Relaxed structures from a DFT study of Rh on Ti's site in PbTiO3 (P4mm)

They can include metastable forms and reference structures, such as a clean host or a free molecule. Learned potentials proposed many of the starting structures, and made any amorphous part.

A periodic cell (O69Pb23RhTi22, charge -2, atomic moments summing to 1 μB), relaxed in r2SCAN:
115
Lattice="-11.5269 3.8423 0 0 -11.5269 4.4826 -3.8423 7.6846 8.9651" pbc="T T T"
Pb -11.528 3.843 0.145
O -3.851 -1.947 1.661
O -9.605 -0.024 1.655
O -5.755 -0.018 1.665
O -1.955 -0.024 1.686
O -11.541 1.877 1.688
O -7.67 1.882 1.686
O -3.855 1.901 1.654
O -9.61 3.731 1.723
Ti -9.61 -1.93 2.113
Ti -5.768 -1.929 2.117
Ti -1.926 -1.931 2.132
Ti -9.604 1.902 2.148
Ti -5.759 1.914 2.136
Ti -1.938 1.916 2.15
O -9.612 -5.764 3.841
O -5.774 -5.761 3.876
O -1.92 -5.775 3.886
O -9.604 -1.929 3.87
O -5.779 -1.94 3.876
O -1.937 -1.941 3.887
O -9.607 1.908 3.917
O -5.748 1.903 3.891
O -1.926 1.917 3.92
O -9.61 5.769 4.312
Pb -11.408 3.967 4.519
Pb -7.787 3.963 4.531
Pb -7.695 -7.684 4.641
Pb -3.846 -7.684 4.591
Pb -11.53 -3.845 4.635
Pb -7.692 -3.839 4.643
Pb -3.847 -3.833 4.587
Pb -11.531 0.026 4.584
Pb -7.678 0.023 4.582
Pb -3.823 0.007 4.582
Pb -3.841 3.852 4.587
O -3.836 -5.746 6.141
O -1.936 -3.825 6.148
O -3.837 -1.901 6.148
O -9.607 0.009 6.138
O -5.75 0.013 6.145
O -3.853 1.927 6.148
O -5.732 -7.695 6.184
O -1.956 -7.672 6.174
O -11.639 -5.771 6.195
O -7.581 -5.759 6.231
O -5.734 -3.819 6.179
O -9.61 -3.735 6.213
O -11.543 -1.885 6.169
O -7.669 -1.883 6.172
O -11.524 1.918 6.161
O -7.688 1.917 6.155
O -9.603 3.817 6.207
O -13.455 3.854 6.158
O -5.753 3.856 6.161
O -11.558 5.768 6.214
O -7.652 5.773 6.21
O -13.454 7.685 6.159
Rh -9.611 -5.766 6.41
Ti -9.608 5.769 6.546
Ti -5.756 -5.758 6.646
Ti -1.927 -5.748 6.616
Ti -9.607 -1.907 6.634
Ti -5.755 -1.903 6.62
Ti -1.904 -1.895 6.596
Ti -9.607 1.914 6.612
Ti -5.782 1.946 6.591
Ti -13.466 5.769 6.614
Ti -5.743 5.773 6.613
O -9.606 5.759 8.341
O -5.746 -5.757 8.417
O -13.467 -1.899 8.371
O -9.609 -1.905 8.405
O -5.748 -1.891 8.375
O -13.444 1.936 8.358
O -9.604 1.902 8.375
O -5.773 1.929 8.353
O -13.473 5.765 8.377
O -5.736 5.77 8.378
O -13.437 9.6 8.353
Pb -11.423 -3.947 9.012
Pb -7.804 -3.949 9.013
Pb -7.698 3.846 9.041
Pb -11.517 3.852 9.028
Pb -11.516 7.67 9.044
Pb -7.698 7.665 9.048
Pb -3.863 -3.84 9.059
Pb -11.531 -0.017 9.054
Pb -7.686 -0.015 9.066
Pb -3.854 0.001 9.051
Pb -3.848 3.84 9.061
O -3.829 -5.754 10.632
O -5.753 -3.84 10.642
O -11.522 -1.904 10.639
O -3.849 -1.911 10.617
O -13.45 0.002 10.617
O -9.613 0.012 10.636
O -5.767 0.003 10.631
O -11.529 1.926 10.616
O -7.692 1.919 10.637
O -3.853 1.918 10.636
O -13.45 3.845 10.609
O -9.613 3.837 10.617
O -5.78 3.828 10.631
O -11.527 5.755 10.621
O -9.609 -3.805 10.698
O -7.694 -1.905 10.65
Ti -13.428 -1.931 11.076
Ti -9.612 -1.902 11.106
Ti -5.782 -1.935 11.077
Ti -13.453 1.921 11.053
Ti -9.617 1.923 11.084
Ti -5.773 1.917 11.093
O -5.77 -1.928 12.836
O -9.626 -1.894 12.869

A periodic cell (O69Pb23RhTi22, atomic moments summing to 0.9 μB), relaxed in r2SCAN with forces of up to 0.11 eV/Å left:
115
Lattice="-11.5269 3.8423 0 0 -11.5269 4.4826 -3.8423 7.6846 8.9651" pbc="T T T"
Pb -0.034 -0.065 0.099
O -3.842 -1.939 1.686
O -9.604 -0.018 1.679
O -5.75 -0.008 1.689
O -1.932 -0.015 1.676
O -11.538 1.884 1.68
O -7.671 1.889 1.689
O -3.842 1.911 1.68
O -9.609 3.757 1.664
Ti -5.757 -1.922 2.14
Ti -1.923 -1.929 2.144
Ti -9.605 1.912 2.141
Ti -5.758 1.916 2.146
Ti -1.927 1.924 2.117
Ti -9.603 -1.919 2.159
O -9.6 5.763 3.701
O -5.731 -5.763 3.92
O -1.923 -5.76 3.902
O -9.607 -1.884 3.915
O -5.757 -1.917 3.9
O -1.921 -1.92 3.901
O -9.602 1.92 3.903
O -5.757 1.921 3.903
O -1.905 1.922 3.873
O -9.609 -5.765 4.057
Pb -11.49 3.871 4.539
Pb -7.724 3.87 4.542
Pb -7.644 -7.743 4.591
Pb -3.839 -7.678 4.593
Pb -11.562 -3.772 4.601
Pb -7.648 -3.768 4.603
Pb -3.833 -3.819 4.593
Pb -11.526 0.034 4.595
Pb -7.678 0.031 4.601
Pb -3.832 0.012 4.585
Pb -3.84 3.848 4.582
O -11.571 -5.765 6.1
O -7.637 -5.759 6.105
O -13.433 3.858 6.144
O -9.602 3.865 6.144
O -5.767 3.854 6.144
O -11.504 5.768 6.135
O -7.705 5.771 6.14
O -13.432 7.681 6.143
O -5.745 -7.694 6.17
O -1.935 -7.662 6.175
O -3.839 -5.744 6.172
O -5.748 -3.814 6.174
O -1.929 -3.819 6.172
O -9.602 -3.747 6.165
O -11.538 -1.877 6.181
O -7.665 -1.874 6.188
O -3.832 -1.891 6.169
O -9.606 0.028 6.171
O -5.746 0.02 6.169
O -11.522 1.947 6.155
O -7.684 1.943 6.168
O -3.831 1.939 6.161
Rh -9.604 -5.759 6.312
Ti -5.752 -5.75 6.606
Ti -1.922 -5.735 6.636
Ti -9.602 -1.896 6.638
Ti -5.746 -1.897 6.638
Ti -1.911 -1.898 6.62
Ti -9.608 1.935 6.619
Ti -5.76 1.937 6.613
Ti -13.436 5.763 6.607
Ti -5.772 5.765 6.597
Ti -9.607 5.762 6.66
O -5.774 -5.747 8.365
O -13.449 -1.89 8.396
O -9.605 -1.899 8.402
O -5.739 -1.903 8.397
O -13.438 1.943 8.379
O -9.623 1.937 8.379
O -5.758 1.928 8.373
O -13.433 5.748 8.367
O -9.613 5.751 8.412
O -5.773 5.756 8.355
O -13.442 9.561 8.366
Pb -11.491 -3.861 9.024
Pb -7.721 -3.856 9.024
Pb -3.832 -3.82 9.095
Pb -11.538 0.017 9.097
Pb -7.687 0.002 9.074
Pb -3.827 -0.011 9.098
Pb -11.546 3.821 9.107
Pb -7.682 3.83 9.078
Pb -3.843 3.822 9.07
Pb -11.532 7.67 9.08
Pb -7.687 7.68 9.073
O -3.841 -5.758 10.642
O -9.607 -3.857 10.632
O -5.769 -3.839 10.637
O -11.526 -1.922 10.634
O -7.688 -1.923 10.635
O -5.771 3.832 10.649
O -3.823 -1.922 10.715
O -13.444 0.021 10.714
O -9.61 0.004 10.661
O -5.763 -0.002 10.656
O -11.548 1.922 10.725
O -7.687 1.915 10.656
O -3.84 1.913 10.661
O -13.449 3.821 10.724
O -9.609 3.833 10.667
O -11.528 5.755 10.668
Ti -13.442 -1.932 11.092
Ti -9.605 -1.927 11.085
Ti -5.773 -1.925 11.107
Ti -9.603 1.922 11.131
Ti -5.767 1.922 11.109
Ti -13.451 1.92 11.228
O -9.608 -1.934 12.845
O -5.8 -1.93 12.863

A periodic cell (O69Pb23RhTi22, charge +2, atomic moments summing to 2.8 μB), relaxed in r2SCAN with forces of up to 0.14 eV/Å left:
115
Lattice="-11.5269 3.8423 0 0 -11.5269 4.4826 -3.8423 7.6846 8.9651" pbc="T T T"
Pb -0.072 -0.077 0.045
O -9.606 3.832 1.583
O -3.839 -1.919 1.691
O -9.608 -0.01 1.692
O -5.768 0.004 1.694
O -1.919 0.001 1.664
O -11.527 1.925 1.661
O -7.688 1.925 1.666
O -3.852 1.923 1.695
Ti -5.759 -1.919 2.133
Ti -1.92 -1.922 2.137
Ti -9.607 1.889 2.113
Ti -5.775 1.923 2.145
Ti -1.955 1.921 2.12
Ti -9.605 -1.932 2.161
O -9.599 5.758 3.587
O -5.731 -5.766 3.913
O -1.912 -5.77 3.893
O -9.61 -1.905 3.917
O -5.765 -1.93 3.898
O -1.91 -1.914 3.896
O -9.603 1.92 3.867
O -5.786 1.932 3.902
O -1.92 1.916 3.872
O -9.607 -5.766 4.065
Pb -7.602 -7.755 4.53
Pb -11.603 -3.767 4.539
Pb -7.603 -3.76 4.542
Pb -3.837 -7.68 4.577
Pb -3.815 -3.826 4.588
Pb -11.528 0.03 4.584
Pb -7.676 0.022 4.59
Pb -3.845 0.003 4.588
Pb -11.537 3.837 4.582
Pb -7.678 3.834 4.589
Pb -3.841 3.842 4.585
O -11.535 -5.765 6.07
O -7.671 -5.764 6.067
O -9.603 -3.832 6.076
O -11.521 1.942 6.149
O -13.436 3.845 6.142
O -5.775 3.845 6.147
O -11.507 5.762 6.145
O -7.707 5.768 6.147
O -13.433 7.677 6.148
O -5.764 -7.683 6.155
O -1.916 -7.68 6.161
O -3.828 -5.759 6.182
O -5.759 -3.836 6.157
O -1.909 -3.838 6.172
O -11.518 -1.921 6.155
O -7.679 -1.92 6.165
O -3.836 -1.912 6.172
O -9.604 0.017 6.18
O -5.763 0.006 6.174
O -7.687 1.939 6.163
O -3.836 1.927 6.17
O -9.603 3.866 6.15
Rh -9.602 -5.762 6.268
Ti -5.721 -5.755 6.607
Ti -1.904 -5.753 6.63
Ti -9.601 -1.881 6.61
Ti -5.751 -1.911 6.631
Ti -1.916 -1.916 6.624
Ti -9.609 1.944 6.628
Ti -5.756 1.921 6.625
Ti -13.44 5.755 6.617
Ti -5.773 5.763 6.596
Ti -9.609 5.763 6.675
O -5.764 -5.756 8.361
O -13.426 -1.916 8.389
O -9.606 -1.915 8.364
O -5.753 -1.93 8.39
O -13.441 1.928 8.381
O -9.62 1.938 8.385
O -5.755 1.923 8.384
O -13.44 5.746 8.376
O -9.611 5.762 8.431
O -5.767 5.773 8.358
O -13.441 9.575 8.375
Pb -11.537 -3.84 9.066
Pb -7.673 -3.829 9.059
Pb -3.817 -3.827 9.091
Pb -11.537 0.022 9.093
Pb -7.684 0.009 9.068
Pb -3.825 -0.016 9.095
Pb -11.546 3.822 9.103
Pb -7.682 3.837 9.079
Pb -3.846 3.816 9.06
Pb -11.532 7.661 9.07
Pb -7.704 7.684 9.073
O -9.607 -3.863 10.627
O -5.772 -3.842 10.626
O -11.527 -1.932 10.628
O -7.686 -1.934 10.625
O -3.843 -5.763 10.651
O -3.821 -1.931 10.713
O -13.441 0.017 10.713
O -9.606 -0.003 10.656
O -5.762 -0.005 10.653
O -11.546 1.919 10.724
O -7.682 1.919 10.653
O -3.837 1.913 10.656
O -13.451 3.814 10.724
O -9.606 3.838 10.667
O -5.758 3.842 10.651
O -11.532 5.757 10.669
Ti -13.448 -1.927 11.1
Ti -9.604 -1.933 11.078
Ti -5.764 -1.921 11.102
Ti -9.6 1.921 11.12
Ti -5.764 1.924 11.095
Ti -13.447 1.916 11.228
O -9.612 -1.925 12.841
O -5.792 -1.927 12.859

A periodic cell (O36Pb12RhTi11, charge +2, net moment 3 μB), relaxed in HSE06 with forces of up to 0.10 eV/Å left:
60
Lattice="7.6846 -3.8423 4.4826 3.8423 7.6846 -4.4826 -3.8423 7.6846 4.4826" pbc="T T T"
Pb 3.763 7.603 -4.377
O 3.841 5.757 -2.784
Ti 5.769 5.733 -2.364
O 1.94 5.807 -0.577
O 5.779 5.757 -0.646
O 1.901 9.618 -0.625
O 1.919 1.918 -0.421
Pb 7.685 3.841 0.14
Pb 3.923 3.922 0.072
Pb 3.822 7.691 0.131
Pb 7.686 7.678 0.147
Pb 3.835 11.522 0.145
Pb -0.034 7.719 0.169
Pb -0.024 11.487 0.178
O 1.921 0.005 1.58
O 0.011 1.926 1.599
O 3.834 1.915 1.569
O 1.929 3.84 1.566
O 3.843 5.774 1.64
O 5.752 -0.009 1.691
O 7.686 1.917 1.731
O 5.749 3.846 1.674
O 9.61 3.847 1.693
O -0.01 5.76 1.691
O 7.678 5.774 1.688
O 1.93 7.691 1.687
O 5.76 7.705 1.673
O 3.859 9.604 1.674
O 1.929 11.516 1.694
Rh 1.926 1.922 1.776
O -0.02 9.595 1.783
Ti 5.798 1.929 2.131
Ti 1.923 5.792 2.114
Ti 5.751 5.777 2.145
Ti 9.567 5.764 2.142
Ti 9.611 1.924 2.188
Ti 1.939 9.6 2.177
Ti 5.763 9.599 2.208
Ti -1.916 9.609 2.299
O 1.949 1.936 3.528
O 1.943 5.77 3.834
O 5.726 -1.923 3.887
O 5.762 1.93 3.852
O -1.928 5.719 3.893
O 5.74 5.762 3.862
O 1.967 9.594 3.893
O 5.772 9.592 3.932
Pb 7.599 0.093 4.57
Pb 0.101 7.602 4.563
Pb 3.877 3.879 4.673
Pb 3.874 7.659 4.667
O 5.754 0.001 6.14
O 0.004 5.749 6.129
O 3.824 1.919 6.175
O 1.922 3.824 6.177
O 5.746 3.862 6.246
O 3.861 5.747 6.242
O 5.756 7.655 6.281
Ti 5.748 1.92 6.659
Ti 1.922 5.749 6.652

A periodic cell (O36Pb12RhTi11, charge +1, net moment 2 μB), relaxed in HSE06:
60
Lattice="7.6846 -3.8423 4.4826 3.8423 7.6846 -4.4826 -3.8423 7.6846 4.4826" pbc="T T T"
Pb 3.776 7.622 -4.36
O 3.826 5.739 -2.779
Ti 5.766 5.759 -2.364
O 1.922 5.819 -0.583
O 5.788 5.779 -0.647
O 1.908 9.62 -0.628
O 1.919 1.918 -0.416
Pb 7.683 3.843 0.137
Pb -0.069 3.921 0.105
Pb 3.909 3.905 0.086
Pb 3.821 7.684 0.129
Pb 7.693 7.683 0.137
Pb 3.83 11.527 0.143
Pb -0.028 7.712 0.173
Pb -0.019 11.492 0.184
O 1.922 -0.034 1.59
O -0.035 1.925 1.603
O 3.877 1.916 1.577
O 1.928 3.877 1.582
O 3.854 5.791 1.638
O 5.768 -0.023 1.695
O 7.68 1.907 1.716
O 9.588 3.837 1.693
O 5.771 3.861 1.669
O -0.018 5.779 1.695
O 7.684 5.784 1.671
O 1.928 7.692 1.679
O 5.769 7.712 1.658
O 3.863 9.603 1.669
O 1.928 11.513 1.688
Rh 1.924 1.922 1.798
O -0.022 9.596 1.785
Ti 5.77 1.932 2.13
Ti 1.928 5.766 2.116
Ti 5.765 5.778 2.134
Ti 9.593 5.766 2.137
Ti 9.597 1.929 2.181
Ti 1.943 9.598 2.169
Ti 5.765 9.597 2.203
Ti -1.917 9.607 2.298
O 1.94 1.928 3.537
O 5.745 1.949 3.85
O 1.96 5.749 3.835
O 5.718 -1.925 3.883
O -1.932 5.703 3.892
O 5.753 5.767 3.852
O 1.982 9.589 3.882
O 5.761 9.573 3.924
Pb 0.084 7.62 4.581
Pb 3.88 3.88 4.668
Pb 3.867 7.659 4.666
O 5.741 0.016 6.142
O 0.01 5.731 6.132
O 3.827 1.929 6.174
O 1.924 3.82 6.174
O 5.747 3.867 6.25
O 3.864 5.739 6.247
O 5.747 7.647 6.281
Ti 1.919 5.749 6.649
Ti 5.748 1.915 6.659

A periodic cell (O36Pb12RhTi11, net moment 1 μB), relaxed in HSE06:
60
Lattice="7.6846 -3.8423 4.4826 3.8423 7.6846 -4.4826 -3.8423 7.6846 4.4826" pbc="T T T"
Pb 3.811 7.627 -4.325
O 3.824 5.721 -2.772
Ti 5.774 5.75 -2.344
O 1.909 5.806 -0.595
O 5.787 5.755 -0.617
O 1.913 9.625 -0.645
O 1.914 1.908 -0.444
Pb 7.683 3.849 0.136
Pb -0.044 3.914 0.139
Pb 3.871 3.906 0.123
Pb 3.868 7.724 0.086
Pb 7.647 7.721 0.084
Pb 3.872 11.496 0.105
Pb -0.022 7.714 0.173
Pb -0.006 11.49 0.185
O -0.048 1.929 1.618
O 3.89 1.915 1.597
O 5.777 7.714 1.645
O 1.921 -0.086 1.667
O 5.769 -0.026 1.699
O 7.679 1.905 1.7
O 9.588 3.831 1.687
O 1.928 3.929 1.655
O 5.773 3.86 1.67
O -0.02 5.799 1.698
O 3.861 5.806 1.653
O 7.683 5.779 1.657
O 1.923 7.707 1.666
O 3.867 9.603 1.659
O 1.924 11.498 1.68
Rh 1.924 1.924 1.815
O -0.025 9.597 1.768
Ti 5.764 1.93 2.124
Ti 1.937 5.776 2.132
Ti 5.77 5.78 2.125
Ti 9.591 5.778 2.115
Ti 9.593 1.921 2.171
Ti 1.939 9.597 2.165
Ti 5.769 9.599 2.182
Ti -1.932 9.593 2.276
O 1.945 1.933 3.65
O 5.743 1.949 3.847
O 5.767 5.78 3.841
O 5.734 -1.937 3.883
O -1.944 5.714 3.879
O 1.96 5.774 3.86
O 1.98 9.586 3.881
O 5.77 9.576 3.901
Pb 3.82 3.836 4.607
Pb 0.05 7.617 4.618
Pb 3.862 7.648 4.662
O 5.742 0.027 6.139
O 3.826 1.932 6.147
O 1.932 3.821 6.16
O 5.744 3.865 6.239
O 0.017 5.716 6.151
O 3.858 5.744 6.237
O 5.742 7.647 6.261
Ti 5.747 1.921 6.645
Ti 1.926 5.747 6.65

A periodic cell (O36Pb12RhTi11, charge -1), relaxed in HSE06:
60
Lattice="7.6846 -3.8423 4.4826 3.8423 7.6846 -4.4826 -3.8423 7.6846 4.4826" pbc="T T T"
Pb 3.811 7.649 -4.289
O 3.817 5.724 -2.771
Ti 5.787 5.731 -2.353
O 5.783 5.742 -0.622
O 1.899 5.779 -0.59
O 1.891 9.631 -0.617
O 1.904 1.9 -0.457
Pb 3.927 7.788 0.025
Pb 7.588 7.795 0.021
Pb 3.948 11.42 0.019
Pb 7.687 3.855 0.144
Pb -0.051 3.887 0.178
Pb 3.87 3.892 0.155
Pb -0.026 7.713 0.175
Pb 0 11.495 0.183
O 7.675 5.778 1.647
O 5.777 7.717 1.629
O 3.862 9.607 1.642
O 1.918 -0.1 1.687
O 5.786 -0.031 1.701
O -0.101 1.928 1.695
O 3.939 1.913 1.68
O 7.69 1.895 1.685
O 9.569 3.826 1.705
O 1.93 3.945 1.675
O 5.79 3.857 1.682
O -0.017 5.8 1.701
O 3.873 5.8 1.655
O 1.921 7.713 1.653
O 1.911 11.497 1.679
Rh 1.923 1.925 1.803
O -0.029 9.598 1.755
Ti 5.767 1.923 2.141
Ti 1.95 5.793 2.115
Ti 5.781 5.785 2.119
Ti 9.577 5.791 2.133
Ti 1.929 9.601 2.148
Ti 9.59 1.91 2.178
Ti 5.768 9.605 2.152
O 1.944 1.955 3.789
O 5.789 5.803 3.834
O 5.751 -1.959 3.873
O 5.766 1.937 3.874
O -1.956 5.745 3.877
O 1.959 5.786 3.851
O 1.975 9.586 3.864
O 5.773 9.588 3.869
Pb 3.746 3.748 4.521
Pb 0.036 7.623 4.65
Pb 3.863 7.636 4.661
O 3.828 1.941 6.131
O 1.931 3.823 6.131
O 5.734 0.037 6.165
O 5.755 3.866 6.234
O 0.025 5.726 6.161
O 3.858 5.747 6.231
O 5.745 7.644 6.246
Ti 5.749 1.931 6.644
Ti 1.929 5.742 6.642
Ti 5.735 5.734 6.746

A periodic cell (O36Pb12RhTi11, charge -2, net moment 1 μB), relaxed in HSE06 with forces of up to 0.20 eV/Å left:
60
Lattice="7.6846 -3.8423 4.4826 3.8423 7.6846 -4.4826 -3.8423 7.6846 4.4826" pbc="T T T"
Pb 3.832 7.674 -4.302
O 3.825 5.72 -2.804
Ti 5.776 5.726 -2.326
O 1.904 1.905 -0.683
O 1.913 5.726 -0.635
O 5.746 5.727 -0.591
O 1.922 9.615 -0.605
Pb 7.691 3.847 0.14
Pb 0.01 7.682 0.136
Pb 3.973 7.822 0.073
Pb 7.574 7.808 0.09
Pb 3.955 11.418 0.082
Pb 0.006 11.535 0.122
Pb -0.007 3.841 0.198
Pb 3.825 3.864 0.209
O 7.695 1.902 1.648
O -0.014 9.606 1.649
O 1.905 -0.128 1.728
O 5.794 -0.01 1.691
O -0.123 1.917 1.713
O 5.797 3.843 1.703
O 9.572 3.823 1.687
O 1.92 3.968 1.744
O 0.002 5.801 1.691
O 3.869 5.782 1.716
O 7.672 5.764 1.663
O 1.91 7.713 1.671
O 5.778 7.669 1.73
O 3.815 9.609 1.735
O 1.907 11.505 1.665
O 3.956 1.914 1.774
Rh 1.913 1.918 1.945
Ti 9.602 1.903 2.132
Ti 9.582 5.786 2.143
Ti 1.894 9.609 2.147
Ti 5.766 9.615 2.086
Ti 5.772 1.914 2.17
Ti 1.942 5.802 2.161
Ti 5.776 5.758 2.161
O 5.786 9.623 3.833
O 5.794 -1.918 3.879
O 5.804 1.902 3.904
O -1.906 5.793 3.872
O 1.912 5.802 3.897
O 5.797 5.765 3.882
O 1.889 9.612 3.871
O 1.905 1.919 4.32
Pb 3.715 3.722 4.555
Pb 3.84 7.677 4.605
Pb -0.023 7.665 4.688
O 5.767 3.839 6.135
O 3.832 5.759 6.132
O 5.747 7.674 6.118
O 5.748 0.032 6.189
O 3.871 1.939 6.194
O 1.929 3.871 6.199
O 0.019 5.744 6.202
Ti 5.781 1.935 6.633
Ti 5.734 5.737 6.564
Ti 1.929 5.774 6.642

A periodic cell (O36Pb12RhTi11, charge -3), relaxed in HSE06 with forces of up to 0.24 eV/Å left:
60
Lattice="7.6846 -3.8423 4.4826 3.8423 7.6846 -4.4826 -3.8423 7.6846 4.4826" pbc="T T T"
Pb 3.874 7.717 -4.319
O 3.846 5.718 -2.834
Ti 5.775 5.741 -2.299
O 1.93 5.676 -0.715
O 5.735 5.743 -0.559
O 1.976 9.61 -0.595
Pb 7.697 3.85 0.144
Pb 0.056 7.637 0.084
Pb 3.99 7.824 0.126
O 5.731 9.587 0.129
Pb 3.954 11.421 0.135
Pb 0.03 11.575 0.072
Pb 0.059 3.781 0.188
Pb 3.765 3.808 0.239
Pb 7.573 7.801 0.153
O 0.005 9.603 1.533
O 7.689 1.91 1.615
O 5.792 0.01 1.672
O -0.122 1.915 1.724
O 5.801 3.837 1.713
O 9.573 3.836 1.676
O 0.028 5.8 1.659
O 3.864 5.78 1.744
O 7.673 5.766 1.681
O 1.912 7.71 1.664
O 1.907 11.513 1.655
O 1.894 -0.133 1.773
O 1.924 3.985 1.807
O 5.777 7.647 1.844
O 3.787 9.61 1.843
Rh 1.921 1.926 1.891
O 3.966 1.928 1.875
Ti 9.618 1.898 2.046
Ti 9.609 5.784 2.147
Ti 1.866 9.617 2.134
Ti 5.764 9.623 2.132
Ti 5.768 1.905 2.193
Ti 5.767 5.735 2.186
Ti 1.933 5.799 2.195
O -1.957 9.55 3.557
O -1.843 5.839 3.847
O 5.833 -1.864 3.866
O 5.829 1.864 3.931
O 5.782 5.71 3.909
O 1.865 5.802 3.928
O 1.782 9.624 3.862
O 5.793 9.662 3.926
Pb 3.672 3.675 4.552
Pb 3.806 7.718 4.556
Pb -0.109 7.748 4.701
O 5.773 3.798 6.014
O 3.796 5.762 6.022
O 5.747 7.687 5.997
O 5.763 0.027 6.196
O 0.01 5.753 6.23
O 3.888 1.932 6.275
O 1.924 3.89 6.274
Ti 5.726 5.724 6.354
Ti 5.808 1.936 6.601
Ti 1.924 5.8 6.621

A periodic cell (O36Pb12RhTi11, charge +3), relaxed in HSE06 with forces of up to 0.10 eV/Å left:
60
Lattice="7.6846 -3.8423 4.4826 3.8423 7.6846 -4.4826 -3.8423 7.6846 4.4826" pbc="T T T"
Pb 3.783 7.594 -4.344
O 3.843 5.744 -2.802
Ti 5.765 5.709 -2.366
O 1.92 9.618 -0.653
O 5.761 5.719 -0.642
O 1.954 5.791 -0.588
O 1.952 1.906 -0.415
Pb 7.69 3.839 0.147
Pb 3.904 3.932 0.14
Pb -0.073 3.962 0.106
Pb 3.848 7.714 0.11
Pb 7.682 7.704 0.15
Pb 3.853 11.478 0.15
Pb -0.026 7.723 0.17
Pb -0.02 11.466 0.165
O 0.011 1.934 1.533
O 1.918 -0.008 1.617
O 3.799 1.916 1.579
O 1.927 3.863 1.581
O 3.841 5.775 1.647
O 5.74 -0.013 1.706
O 7.684 1.914 1.716
O 5.741 3.843 1.67
O 9.614 3.842 1.681
O -0.007 5.776 1.683
O 7.683 5.777 1.664
O 1.936 7.697 1.689
O 5.766 7.709 1.669
O 3.859 9.608 1.665
O 1.934 11.499 1.682
Rh 1.908 1.932 1.782
O -0.012 9.597 1.773
Ti 5.819 1.927 2.124
Ti 1.916 5.812 2.128
Ti 5.752 5.783 2.14
Ti 9.566 5.768 2.111
Ti 9.621 1.908 2.175
Ti 1.932 9.595 2.187
Ti 5.771 9.599 2.204
Ti -1.905 9.602 2.303
O 1.841 1.977 3.555
O 5.795 1.938 3.844
O 5.724 -1.964 3.888
O -1.908 5.746 3.897
O 1.919 5.792 3.857
O 5.75 5.769 3.855
O 1.932 9.598 3.912
O 5.779 9.609 3.929
Pb 0.088 7.589 4.638
Pb 3.868 3.879 4.666
Pb 3.878 7.647 4.673
O 5.755 0.015 6.124
O 0.004 5.73 6.115
O 3.829 1.929 6.17
O 1.917 3.819 6.151
O 5.747 3.866 6.236
O 3.86 5.745 6.243
O 5.754 7.646 6.271
Ti 5.753 1.934 6.658
Ti 1.932 5.736 6.653

A periodic cell (O36Pb12RhTi11, charge +3, net moment 2 μB), relaxed in HSE06 with forces of up to 0.23 eV/Å left:
60
Lattice="7.6846 -3.8423 4.4826 3.8423 7.6846 -4.4826 -3.8423 7.6846 4.4826" pbc="T T T"
Pb 3.761 7.598 -4.366
O 3.842 5.753 -2.796
Ti 5.767 5.727 -2.362
O 5.774 5.744 -0.641
O 1.951 5.805 -0.584
O 1.901 9.608 -0.631
O 1.929 1.913 -0.426
Pb 3.926 3.922 0.095
Pb 3.815 7.701 0.136
Pb 3.829 11.513 0.142
Pb 7.689 3.839 0.158
Pb -0.033 7.722 0.176
Pb 7.695 7.684 0.152
Pb -0.024 11.473 0.182
O 1.922 3.84 1.543
O 1.914 0.007 1.568
O 0.007 1.925 1.569
O 3.827 1.92 1.577
O 3.843 5.771 1.643
O 5.75 -0.006 1.709
O 7.686 1.915 1.726
O 5.75 3.846 1.677
O 9.61 3.845 1.687
O -0.007 5.764 1.684
O 7.679 5.77 1.676
O 1.928 7.692 1.699
O 5.762 7.705 1.672
O 3.857 9.604 1.67
O 1.924 11.516 1.699
Rh 1.922 1.922 1.766
O -0.012 9.596 1.778
Ti 5.814 1.933 2.13
Ti 1.921 5.798 2.119
Ti 5.748 5.783 2.143
Ti 9.563 5.76 2.136
Ti 9.62 1.918 2.181
Ti 1.94 9.601 2.188
Ti 5.761 9.597 2.201
Ti -1.91 9.608 2.298
O 1.927 1.943 3.511
O 1.942 5.776 3.84
O 5.717 -1.946 3.891
O 5.789 1.941 3.856
O -1.931 5.737 3.891
O 5.746 5.768 3.862
O 1.972 9.598 3.907
O 5.772 9.599 3.929
Pb 7.595 0.101 4.581
Pb 0.103 7.598 4.589
Pb 3.884 3.878 4.674
Pb 3.878 7.654 4.678
O 5.75 0.001 6.141
O -0.001 5.752 6.13
O 3.825 1.923 6.166
O 1.92 3.824 6.168
O 5.747 3.866 6.24
O 3.855 5.746 6.239
O 5.754 7.656 6.277
Ti 5.748 1.928 6.658
Ti 1.921 5.742 6.652

A periodic cell (O36Pb12RhTi11, charge +3), relaxed in DD-RSH-CAM with forces of up to 0.14 eV/Å left:
60
Lattice="7.6846 -3.8423 4.4826 3.8423 7.6846 -4.4826 -3.8423 7.6846 4.4826" pbc="T T T"
Pb 3.799 7.651 -4.387
O 3.838 5.723 -2.93
Ti 5.675 5.69 -2.406
O 5.365 5.364 -0.669
O 1.961 9.594 -0.658
O 2.194 5.718 -0.636
O 1.988 1.922 -0.472
Pb -0.031 11.489 0.063
Pb 3.836 11.516 0.139
Pb 7.723 3.828 0.178
Pb -0.033 7.728 0.176
Pb 3.8 7.71 0.163
Pb 7.72 7.742 0.214
Pb 4.067 3.962 0.408
O 2.104 3.875 1.398
O 3.895 2.003 1.456
O 1.891 11.516 1.542
O -0.004 1.966 1.563
O 1.902 -0.063 1.661
O 5.714 -0.01 1.712
Rh 1.959 1.943 1.72
O 9.631 3.83 1.703
O 0.037 5.716 1.679
O 3.888 5.766 1.662
O 7.675 5.781 1.713
O 1.941 7.709 1.733
O -0.021 9.589 1.682
O 7.683 1.907 1.781
O 5.755 3.867 1.751
O 5.745 7.714 1.754
O 3.821 9.645 1.756
Ti 9.668 1.894 2.149
Ti 9.626 5.743 2.12
Ti 1.904 5.836 2.124
Ti 5.829 1.868 2.173
Ti 5.817 5.842 2.224
Ti 1.877 9.693 2.155
Ti -1.902 9.611 2.254
Ti 5.719 9.618 2.254
O 2.015 2.028 3.449
O 1.923 5.733 3.824
O 5.703 -1.919 3.895
O 5.702 1.863 3.872
O -1.867 5.706 3.858
O 5.768 5.791 3.928
O 1.698 9.979 3.854
O 5.724 9.607 3.959
Pb 7.627 0.046 4.547
Pb 0.018 7.569 4.598
Pb 3.847 3.872 4.713
Pb 3.876 7.615 4.721
O 5.732 0.009 6.105
O 3.818 1.917 6.203
O 1.93 3.828 6.216
O 5.778 3.845 6.219
O -0.044 5.693 6.206
O 3.855 5.753 6.245
O 5.758 7.644 6.226
Ti 5.762 1.909 6.635
Ti 1.872 5.735 6.678
